DFT results

At the DFT-PBE level, RuNi3Si2 (P-3m1) shows a formation energy from the elements of -0.49 eV atom⁻¹.

According to DFT (LDA), Pb3H5Br (Cmc21) (at 4.5 GPa) has a mean atomic volume of 14.5 Å³/atom.

At the DFT-r2SCAN level, anatase TiO2 (I41/amd) (-1.2% biaxial strain in the (001) plane) shows a theoretical bandgap of 2.60 eV. As measured, unstrained TiO2 (anatase, I41/amd) has a band gap of 3.2 eV.

At the MACE-MPA-0 (machine-learned potential) level, CeC3O6H3 (R3m) ((0001) biaxial strain, ε = -2%) shows a mean atomic volume of 10.3 Å³/atom. In the lab, unstrained CeC3O6H3 (R3m) shows a volume of 10.49 Å³/atom (296 K, diffraction).

At the DFT-r2SCAN level, RbCdScN2 (P-4m2) shows a mean atomic volume of 21.2 Å³/atom.

At the MACE-MPA-0 (machine-learned potential) level, NiPtAu2 (P-6m2) shows a formation energy from the elements of 0.12 eV atom⁻¹.

At the rVV10 level, Na2PtH6 (Fm-3m) (+3% biaxial strain in the (001) plane, other dimensions held) shows a strain energy per atom of 3.128 meV per atom and an average in-plane normal stress (+ tensile, − compressive) of 1.655 GPa.

According to DFT-PBE, CrB-type ZrAl (Cmcm) has a formation energy from the elements of -0.48 eV atom⁻¹. When it is measured, the formation enthalpy is -106 kJ/mol (Knudsen effusion).

According to SevenNet-l3i5 (machine-learned potential), IrCo3 (Cmmm) ((001) biaxial strain, ε = -3%) has a mean atomic volume of 11.2 Å³/atom.

According to DFT-r2SCAN, Cd2HgZnTe4 (P3m1) (P3m1 order with 10% unlike pairs) has a mean atomic volume of 33.6 Å³/atom.

At the revTPSS level, Pb2ZrRuO6 (R3m) (at 8 GPa) shows a magnetic moment of 0.20 Bohr magnetons per atom.

At the DFT-PBE level, InFeO3 (Pm-3m) (at the lattice parameters of LaFeO3) shows a magnetic moment of 0.61 Bohr magnetons per atom.